Computed values

We ran r²SCAN on the (110) face of Heusler AlHfNi2 and found that its ΔE_F* (r2SCAN) is -2.167 eV.
When Ti3Zn3O (Fd-3m) is calculated with PBEsol, the net magnetic moment μ is 0.00 μB per atom.
When cotunnite-type CaF2 is calculated with HSE06, the calculated smallest valence-to-conduction band separation at the same k-point is 10.02 eV. When CaF2 (Fm-3m) is measured, the smallest direct gap is 12.1 eV (far-UV reflectance).
We ran r²SCAN on AgSc5S8 (F-43m) and found that its calculated energy gap is 1.70 eV.
When AgSr2O3 (Immm) is calculated with r2SCANh, the highest magnetic moment on any atom is 0.25 μB and the magnetisation μ_0M is 0.00 T.
When AlZnSbTe (Pmn2_1) is calculated with HSE06, the calculated energy gap is 2.11 eV.
We ran HSE06 on RbTbSe2 (R-3m) (remark: 4f levels left out) and found that its calculated smallest valence-to-conduction band separation at the same k-point is 3.50 eV.
We ran r²SCAN on ZnCu2SiSe4 (I-42m) and found that its electronic contribution to the dielectric constant from r2SCAN is 8.38.
We ran r²SCAN on the (211) face of Ce3Te4 (I-43d) and found that its γ_surf is 0.51 J/m^2.
When the (010) face of MoWC2 (Pmm2) is calculated with r²SCAN, the γ_surf is 3.79 J/m^2.
When Ni12Co17 (I-43m) is calculated with r²SCAN, the net magnetic moment μ is 1.38 μB per atom.
We ran r²SCAN on Zr3GeO8 (P-43m) and found that its ΔE_f is -3.27 eV atom⁻¹.
When wurtzite CoO is calculated with r2SCAN+U, the O vacancy formation energy E_vac at the surface is 4.00 eV.
We ran r²SCAN on the (10-10) face of Ti4GaN3 (P6_3/mmc) and found that its r2SCAN energy change on adsorption of H2 without dissociation is -0.24 eV.
We ran PBEsol on CuNiMg4 (P6_222) (compare: mixture) and found that its PBEsol equilibrium volume is 17.09 Å³/atom and its energy of formation ΔE_f (GGA-PBEsol) is -0.124 eV atom⁻¹.
When orthorhombic Mo3Cr2O12 is calculated with r2SCAN+U, the average volume per atom is 16.1 Å³/atom.